- Ti2ZrGeO8 [Cmm2], neutral V(Ti) center (site 1 of 2), 48-atom supercell: DFT-r2SCAN calculated widest gap near the Fermi level 1.933 eV, calculated gap between filled and empty levels 0.000 eV
- stannite copper cadmium tin selenide: DFT-HSE06 (remark: doubtful) calculated widest gap near the Fermi level 0.695 eV [observed: band gap 0.96 eV]
- Cs2PdS2 [Cmc21]: BLYP calculated widest gap near the Fermi level 1.092 eV, calculated gap between filled and empty levels 1.092 eV
- CsB3H3 [Fm-3m], neutral V(Cs) center, 28-atom supercell: DFT-r2SCAN calculated widest gap near the Fermi level 4.295 eV, calculated gap between filled and empty levels 0.000 eV